DFT-r2SCAN gives Hf2Ga3Sb in Cmcm a theoretical band gap of 0.0 eV. DFT-HSE06 gives PdTl2Cl4 in P4/mmm, tetragonal a theoretical minimum direct band gap of 2.70 eV. Our DFT code (PBEsol) gives Si: the Si(001) surface with 1 P and 1 H added, structure a58c25 a ΔE vs. initial structure of -0.03 eV. RPBE predicts that a (001) slab of GaNi2 in P2/m, monoclinic has a RPBE adsorption energy of H of -0.15 eV, a ΔE_CH3* (RPBE) of 1.20 eV and a relative adsorption energy E_ad(H) − E_ad(CH3) at the RPBE level of -1.34 eV. HSE06 defect energies in mass action predicts that the 4H polytype of SiC containing 10^17.4 Al dopant atoms/cm³ after growth at 1200 °C with anion share 1 (remark: an upper limit) has a log10(compensating charge concentration [cm^-3]) of 12. HSE (33% exact exchange) defect energies in mass action gives CdTe co-doped with 10^19.2 cm⁻³ As and 10^18.8 cm⁻³ Cl and grown at 1000 °C with an anion share of 0.3 a log₁₀(p/cm⁻³) of 18.27, a log10 of the solubility limit in cm⁻³ of 19.34 and a supersaturation expressed as a chemical potential difference of -0.0745 eV. As measured, GeSe (Pnma) has a volume of 22.57 Å³/atom (diffraction). r²SCAN+rVV10 predicts that hexagonal GeSe has a volume of 24 Å3/atom. DFT-r2SCAN predicts that HfO2: polar orthorhombic HfO2 with 1 La and 1 Zr added, and 2 Hf and 1 O removed, in charge state −2, structure fa7e35 has a ΔE vs. initial structure of -0.48 eV. Measurements on BaO (NaCl type, Fm-3m) find a formation enthalpy of -553.5 kJ/mol (298 K). DFT-r2SCAN gives B8 BaO an E_form of -2.6 eV/atom. PET-MAD, on a structure that it relaxed and DFT didn't predicts that a (11-20) slab of SnZrCu2 in P63/mmc, hexagonal has a C adsorption energy from a machine-learned potential (structure relaxed with the same potential) of 1.94 eV. DFT-r2SCAN gives Na2ZrP2 in P-3m1 a ρ_calc of 3.12 g/cc, an E_hull (compound itself excluded from the hull) of 122 meV atom⁻¹ and a cohesive energy of 3.73 eV/atom. VASP (RPBE) predicts that Pt3In/Re(0001) under +0.5% strain at 250 °C has a lowest second-layer exchange energy of 1.11 eV, a CO adsorption energy E_ads of -0.768 eV, a metal–adsorbate stretching frequency of CO adsorbed atop of 432 cm^-1 and a C–O stretch frequency of on-top CO of 2048 cm^-1. DFT-r2SCAN gives CdSnF6 in R-3 a STH level depth of 3.76 eV and a self-trapping energy E_ST of a hole of 1.47 eV. rev-vdW-DF2 predicts that ThTe3 in Cmcm has an E_form of -1.0 eV/atom. DFT-r2SCAN predicts that La2Mg3Ag in P4332 has a total magnetic moment per atom of 0.0 μB per atom. DFT-r2SCAN gives NiTh in Pnma, orthorhombic a total magnetic moment per atom of 0.1 μB per atom.